CdMg₂Se₂Te (space group Cmc2₁, no. 36) / TASK / mean electron mass 0.26 electron masses
AuYBa₂O₆ (space group Fm-3m, no. 225) / r²SCAN / energy of formation -2.33 eV per atom
LiAgAl2Te3Se (space group Cm) / HSE06 / mean distance from Se to its 4 nearest neighbours 2.521 Å / mean distance from Te to its 4 nearest neighbours 2.698 Å
Sc4PSe3 (space group Pm-3m), -2% biaxial strain in the (111) plane / HSE06 (remark: without LO-TO splitting) / top optical phonon 307 cm⁻¹
Pt₃HfB (space group Pm-3m, no. 221) / r²SCAN / energy of formation -0.45 eV per atom
ZrTi2Se3H3I3 (space group Cm) / r2SCAN+D3(BJ) / theoretical band gap 1.06 eV
GaFe (space group Cmcm, no. 63) / vdW-DF2 (remark: not the ground state) / volume 14.4 Å³ per atom [lab value: GaFe (R-3m): volume 13.33 Å³/atom (diffraction)]
AlBN₂ (space group R3m, no. 160), +0.75% uniaxial strain along [0001] / GGA-PBEsol / energy relative to the unstrained cell 0.908 meV/atom / uniaxial stress, positive in tension 4.855 GPa
Y3Ga (space group P4/mmm) / r²SCAN / energy of formation -0.33 eV per atom
CdAg₂SiSe₄ (space group I-42m, no. 121), -0.5% uniaxial strain along [001] / GGA-PBEsol / volume 24.9 Å³ per atom
MgGeSe₂ (space group R-3m, no. 166) / GGA-PBEsol / volume 21.3 Å³ per atom
chalcopyrite magnesium silicon arsenide / GGA-PBEsol / energy of formation -0.29 eV per atom
Al₄N₃As (space group Cm, no. 8) / AM05 / density of states within about 0.4 eV of the Fermi level 0.047 states/eV per atom
Ru₅Ge (space group P2/m, no. 10), +2% uniaxial strain along [010], other dimensions held / GGA-PBEsol (remark: doubtful: it relaxed to a cell whose proportions differ from the given one's by over 8%) / density of states within about 0.2 eV of the Fermi level 1.080 states/eV per atom / energy relative to the unstrained cell 6.802 meV/atom / uniaxial stress, positive in tension 7.865 GPa
SnNbHfS₆ (space group R3, no. 146) / vdW-DF2 / energy of formation -1.20 eV per atom
Ge₄MgSSe₄ (space group R3m, no. 160) / rVV10 (remark: doubtful: it includes the strain energy of another functional's geometry) / energy of formation -0.46 eV per atom